Computed values

Task: estimate the GW (G₀W₀@PBE) result for ScInGaN3 [P3m1].
Answer: calculated band gap 2.52 eV

Q: What does GW (G₀W₀@PBE) give for α-AlLiO2 (under 1.5 GPa pressure)?
A: The calculated band gap is 9.37 eV.

Experimentally, BN (zincblende, F-43m) at ambient pressure has a band gap of 6.4 eV (300 K).
Q: What does GW (G₀W₀@PBE) give for BN [No. 216] (under 6 GPa pressure)?
A: The calculated band gap is 6.15 eV.

In the lab, unstrained OZn (P63mc) shows a band gap of 3.44 eV (0 K, direct).
Task: estimate the HSE06@PBE result for wurtzite OZn [No. 186] (+2% uniaxial deformation along [0001], cell otherwise fixed).
Answer: calculated band gap 2.49 eV

Experimentally, unstrained O2Si (P42/mnm) has an optical gap of 8.75 eV (single crystal, 290 K, optical absorption threshold).
Task: estimate the TASK result for stishovite (O2Si) (+1% uniaxial strain parallel to [100]).
Answer: calculated band gap 7.86 eV

Task: estimate the PBEsol result for ordered Ga0.5Al0.5P0.5Sb0.5 [No. 25] (-3.6% uniaxial deformation along [010], cell otherwise fixed).
Answer: calculated band gap 0.00 eV

As measured, RbH (Fm-3m) has an optical gap of 4.91 eV (at an unstated temperature, by optical transmission).
Task: estimate the HSE06@PBE result for rock-salt RbH [Fm-3m].
Answer: calculated band gap 3.87 eV

Q: What does PBEsol give for CGaTi2 [No. 194] (keeping the Ti2CSn lattice)?
A: The calculated band gap is 0.00 eV.